Task: estimate the GGA-PBEsol result for MoNiAs (10-10) [P-62m, hexagonal] (t_film = 20.6 Å).
Answer: workfunction 4.3 eV

Task: estimate the vdW-DF-cx result for Cl_S (next to 2 Mo and 1 W) in a sheet of WMoS2Se2 (1/12 substitution) (remark: doubtful).
Answer: workfunction 3.9 eV

Task: estimate the DFT-LDA result for the (100) surface of Ir3Co [I4/mmm] (7.5 Å film).
Answer: workfunction 5.4 eV

Task: estimate the HSE result for ScIrGa (001) [Pnma, orthorhombic] (t_film = 15.0 Å).
Answer: workfunction 4.4 eV

Task: estimate the r²SCAN+D3(BJ) result for Cu8P (100) [I4/mmm, tetragonal] (t_film = 3.8 Å) (remark: doubtful).
Answer: workfunction 4.2 eV

Task: estimate the SG4 result for Pd8Au3 (001) [C2/m, monoclinic] (t_film = 9.7 Å).
Answer: workfunction 4.8 eV

Q: What does r²SCAN give for IrPt2 (10-10) [P-3m1, trigonal] (t_film = 16.7 Å)?
A: The workfunction is 5.5 eV.

Task: estimate the r²SCAN+D3(BJ) result for Ti5Zn2Al (100) [I4/mmm, tetragonal] (t_film = 4.0 Å).
Answer: workfunction 3.8 eV

Task: estimate the BEEF-vdW result for the (001) surface of Rh2In9 [P21/c] (14.5 Å film).
Answer: workfunction 4.2 eV

Q: What does r²SCAN give for Cu8Al3 (100) [C2/m, monoclinic] (t_film = 4.0 Å)?
A: The workfunction is 4.5 eV.

Task: estimate the HSE result for Hf6CoPd2 (010) [Amm2, orthorhombic] (t_film = 13.7 Å).
Answer: workfunction 4.3 eV

Task: estimate the r²SCAN result for Ti5AlSb2 (101) [I4/mcm, tetragonal] (t_film = 9.2 Å).
Answer: workfunction 3.9 eV

Task: estimate the rVV10 result for a free-standing 2D crystal of PtTe2 [P63mc, hexagonal] (4-layer) (remark: doubtful).
Answer: workfunction 4.5 eV
As measured, PtTe2 (1T, P-3m1) has a work function of 4.65 eV (single crystal, (001) face, ultraviolet photoelectron spectroscopy).

Task: estimate the GGA-PBEsol result for ZrPtZnIn (110) [F-43m, cubic] (t_film = 9.3 Å) (remark: doubtful).
Answer: workfunction 4.5 eV

Q: What does DFT-LDA give for the (110) surface of ScPd2Ga [Fm-3m] (20.0 Å film)?
A: The workfunction is 4.3 eV.

Task: estimate the optB88-vdW result for WMoGe2 (11-20) [P-6m2, hexagonal] (t_film = 7.9 Å).
Answer: workfunction 4.4 eV

Q: What does HSE give for the (110) surface of CaYIr [F-43m] (16.6 Å film)?
A: The workfunction is 3.0 eV.

Q: What does r²SCAN give for a (100) film of LaPtAuSi2 (about 11 Å thick (on the ordered crystal's own axes), with Cu for the outermost Au)?
A: The workfunction is 4.0 eV.

Q: What does r²SCAN+rVV10 give for SrLaTeSe (11-20) [R3m, rhombohedral] (t_film = 4.4 Å)?
A: The workfunction is 2.4 eV.

Task: estimate the GGA-PBEsol result for a (100) film of Hf2IrCo2 (about 10 Å thick (on the ordered crystal's own axes)).
Answer: workfunction 3.7 eV

Task: estimate the r²SCAN result for HfNb2IrO8 (010) [Cmmm, orthorhombic] (t_film = 10.2 Å) (remark: doubtful: the run may have ended in a false, metastable or unconverged electronic or spin state).
Answer: workfunction 4.5 eV

Task: estimate the BLYP result for MgPd2Ag6 (001) [C2/m, monoclinic] (t_film = 6.0 Å).
Answer: workfunction 4.0 eV

Q: What does HISS give for CaRuSn (100) [P4/nmm, tetragonal] (t_film = 11.3 Å)?
A: The workfunction is 3.6 eV.

Q: What does HSE give for TiTa2C2 (110) [C2/c, monoclinic] (t_film = 4.4 Å)?
A: The workfunction is 3.2 eV.